- SnAg<sub>7</sub> [No. 225]: GFN1-xTB (tight binding) volume 18.2 Å³ per atom
- defect chalcopyrite cadmium indium telluride [No. 82], at 3 GPa: vdW-DF3-opt2 volume 32.3 Å³ per atom [observed: CdIn2Te4 (I-4) at ambient pressure: volume = 34.10 Å³/atom (diffraction)]
- SnSi<sub>4</sub>GeC<sub>4</sub> [No. 8]: DFT-PBEsol volume 13.0 Å³ per atom
- Mo2Si3C5 [R3m], -0.5% uniaxial strain along [0001]: DFT-r2SCAN lowest optical phonon at the zone centre (negative if imaginary) 78.06 cm⁻¹
- TaZrCo<sub>4</sub>Si<sub>4</sub> [No. 65], +0.8% biaxial strain in the (001) plane: DFT-PBEsol density of states within about 0.2 eV of the Fermi level 0.467 states/eV per atom, energy relative to the unstrained cell 2.299 meV/atom, mean in-plane stress, positive in tension 3.592 GPa
- CaSnSi2O7 [C2]: DFT-HSE06 calculated smallest direct gap 5.514 eV
- Ti2CuGe [P4/mmm], +1% biaxial strain in the (001) plane: DFT-HSE06 lowest optical phonon at the zone centre (negative if imaginary) 120.6 cm⁻¹
- t-hafnia, -2.4% biaxial strain in the (001) plane: PET-OMAD-S (machine-learned potential) energy relative to the unstrained cell 23.61 meV/atom, mean in-plane stress, positive in tension -15.18 GPa
- Y8Si5C [I-4], +1.2% biaxial strain in the (001) plane: HSEsol density of states within about 0.4 eV of the Fermi level 0.270 states/eV per atom, energy relative to the unstrained cell 3.907 meV/atom, mean in-plane stress, positive in tension 2.239 GPa
- Zn<sub>3</sub>SSe<sub>2</sub> [No. 119]: DFT-HSE06 calculated band gap 2.56 eV
- Al<sub>2</sub>Ga<sub>5</sub>As<sub>4</sub>Sb<sub>3</sub> [No. 160]: HSE12s volume 25.4 Å³ per atom
- Al<sub>2</sub>BP<sub>3</sub> [No. 119], +6.75% shear strain between [110] and [001]: DFT-HSE06 calculated smallest direct gap 1.773 eV